Computed values

## tetragonal Mn2CoBGe (space group I4/mcm)
GGA-PBE results
volume: 11 Å^3/atom

## InGaAsP (space group Pmn21)
GGA-PBEsol results
volume: 24 Å^3/atom

## monoclinic MnFeP2S6 (space group C2), uniaxial strain ε = +1.5% along [010]
rev-vdW-DF2 results
volume: 19 Å^3/atom

## 3C-silicon carbide, uniaxial strain ε = -0.5% along [001]
GGA-PBE results
volume: 10 Å^3/atom
experimental value: unstrained SiC (F-43m): volume = 10.35 Å³/atom (diffraction)

## triclinic Sc2AlIn3N6 (space group P1)
CHGNet 0.3.0 (machine-learned potential) results
volume: 15 Å^3/atom

## GeSc2Se2Te2 (space group Pmm2)
PET-OMAD-S (machine-learned potential) results
volume: 26 Å^3/atom

## monoclinic Sc2TaNbO8 (space group P2)
GGA-PBE results
volume: 12 Å^3/atom

## rutile SnO2 (space group P42/mnm), -1.5% biaxial strain in the (001) plane
RPBE results
volume: 13 Å^3/atom
experimental value: unstrained SnO2 (P42/mnm): volume = 11.92 Å³/atom (diffraction)

## rhombohedral PbHgS2 (space group R3m)
PET-OMat-S (machine-learned potential) results
volume: 31 Å^3/atom

## SnSi3C2Ge2 (space group Pmm2), +1% biaxial strain in the (001) plane
MACE-MPA-0 (machine-learned potential) results
remark: doubtful: it relaxed to a cell whose proportions differ from the given one's by over 8%
volume: 17 Å^3/atom

## trigonal LiHgB2C2 (space group P-3m1)
PBE+D4 results
volume: 10 Å^3/atom

## rhombohedral GeSb2S4 (space group R3m)
DFT-LDA results
volume: 22 Å^3/atom

## PdNi (space group P-6m2)
AM05 results
volume: 13 Å^3/atom

## monoclinic TiMoS5 (space group Pm)
GGA-PBE results
volume: 23 Å^3/atom

## cubic AgSe (space group Fm-3m)
PET-OMat-S (machine-learned potential) results
volume: 21 Å^3/atom

## WMo3Se4Te4 (space group Imm2), +2.25% biaxial strain in the (010) plane
rVV10 results
volume: 25 Å^3/atom

## orthorhombic NbRu3O8 (space group Cmmm), +1% biaxial strain parallel to (100)
SevenNet-l3i5 (machine-learned potential) results
volume: 11 Å^3/atom

## tetragonal Ti2HgN2 (space group P4mm)
MACE-MPA-0 (machine-learned potential) results
volume: 17 Å^3/atom

## rock-salt hafnium nitride, +0.5% biaxial strain parallel to (001)
DFT-LDA results
volume: 11 Å^3/atom
experimental value: unstrained HfN (Fm-3m): volume = 11.53 Å³/atom (diffraction)

## tetragonal BaSrTi2O6 (BST50) (space group I4mm), +2% biaxial strain parallel to (100)
GGA-PBEsol results
volume: 13 Å^3/atom

## Mn4GaAlB4 (space group C2/m)
CHGNet 0.3.0 (machine-learned potential) results
volume: 9 Å^3/atom

## cubic Ca3NbO4 (space group Pm-3m)
GGA-PBEsol results
volume: 12 Å^3/atom

## cubic GaPt7 (space group Fm-3m)
MACE-MPA-0 (machine-learned potential) results
volume: 15 Å^3/atom

## B2 WMo (space group Pm-3m), -0.75% biaxial strain in the (001) plane
r²SCAN results
volume: 16 Å^3/atom

## Ru (space group Fm-3m)
WC results
volume: 13 Å^3/atom
experimental value: Ru (P63/mmc): volume = 13.55 Å³/atom (diffraction)

## NaLiTe (space group Pnma)
GGA-PBEsol results
volume: 24 Å^3/atom
experimental value: volume = 25.07 Å³/atom (diffraction)

## ZrSi2O6 (space group C222), +3.6% biaxial strain in the (001) plane
GGA-PBE results
volume: 18 Å^3/atom

## orthorhombic HfZr2TiO8 (space group Pmm2)
MACE-MPA-0 (machine-learned potential) results
volume: 11 Å^3/atom

## rhombohedral Ti3FeSi4 (space group R3)
GGA-PBE results
volume: 14 Å^3/atom

## chalcopyrite silver aluminum telluride
rev-vdW-DF2 results
volume: 31 Å^3/atom
experimental value: volume = 29.31 Å³/atom (diffraction)

## cubic Li2AgIn (space group F-43m)
r²SCAN results
volume: 18 Å^3/atom
experimental value: volume = 17.74 Å³/atom (diffraction)

## Ba2SmCu3O7 (space group Pmmm), -1.2% biaxial strain in the (001) plane
GGA-PBEsol results
volume: 13 Å^3/atom
experimental value: unstrained Ba2SmCu3O7 (Pmmm): volume = 13.57 Å³/atom (diffraction)